| Formula | Symmetry | Functional | max. ΔG_pbx per Ni atom (pH 14, 0.6 to 1.5 V) [eV] |
|---|---|---|---|
| orthorhombic Ni4O9Ta2 | Pbcn, orthorhombic | derived from a Pourbaix diagram (r2SCAN+U, with tabulated energies of ions and oxides) | 0.36 |